Computed values

MnCoPtAl in F-43m by HSE -> density of states within about 0.2 eV of the Fermi level 0.276 states/eV per atom, spin polarisation near the Fermi level -0.30 %, shear modulus (Hill average) 79.98 GPa, Young's modulus (Hill average) 204.2 GPa, elastic constant C11 215.5 GPa, elastic constant C12 120.3 GPa
AgAlO2 in P63/mmc, no. 194, -1.5% (11-20) biaxial strain by GAM -> volume 11 Å³/atom; vs lab value: unstrained AgAlO2 (P63/mmc): volume 11.09 Å³/atom (diffraction)